Calculated properties

crystal, space group, system, method, result, observed
triclinic WPtCl6, P-1, -, r2SCAN+rVV10, calculated smallest valence-to-conduction band separation at the same k-point 0.67 eV, -
tetragonal Co2ZrY2, P4/mbm, -, DFT (PBEsol), shear modulus G 39 GPa; Young's modulus (Y) 103 GPa, -
triclinic VCa5P4, P1, -, DFT (r2SCAN), average volume per atom 24 Å³/atom, -
orthorhombic CoMnSi, Pnma, -, DFT (r2SCAN), average volume per atom 12 Å³/atom, volume = 12.27 Å³/atom (diffraction)
MgZrCu4, F-43m, (110) surface, DFT (r2SCAN), surface energy σ 1.7 J/m2, -
tetragonal MoCu4O5, P4212, -, DFT (r2SCAN), average volume per atom 13 Å³/atom, -
Co3MnF12, C2/c, -, hybrid DFT (HSE06), enthalpy of formation -2.4 eV/atom, -
A15 wolfram, -, -, DFT (r2SCAN), enthalpy of formation 0.1 eV/atom, -